Computed values

* BaSr2Bi2 in P-3m1: r²SCAN+rVV10 volume per atom 43.8 A^3/atom
* Rb₃TaS₄ in I4̄3m: r²SCAN volume per atom 32.9 A^3/atom
* Sc₂Mn₃Si in P6₃/mmc: r²SCAN volume per atom 16.1 A^3/atom
* Gd₂Ru₃Os in P6₃/mmc: r²SCAN volume per atom 17.9 A^3/atom
* Mg₅Rh₂Pt in P4/mmm: r²SCAN volume per atom 16.5 A^3/atom
* LiMnMo2ReO11 in P3: r²SCAN+U volume per atom 21.0 A^3/atom
* Li₂MnSiO₄ in Pc: r²SCAN+U volume per atom 10.6 A^3/atom; vs experiment: Li2MnSiO4 (Pmn21): volume 10.52 Å³/atom (295 K, diffraction)
* NaTlPbO₂ in C2/m: r²SCAN+rVV10 volume per atom 18.5 A^3/atom
* UO2 in Cmc21: r²SCAN+U volume per atom 13.8 A^3/atom; vs experiment: UO2 (Fm-3m): volume 13.63 Å³/atom (diffraction)
* CuMg₂NiO₄ in P2/m: r²SCAN+U volume per atom 9.4 A^3/atom
* NaZrAsSe in R3m: HSE06 volume per atom 23.2 A^3/atom
* Na₄NbS₂F₃ in R3m: HSE06+D3 volume per atom 13.8 A^3/atom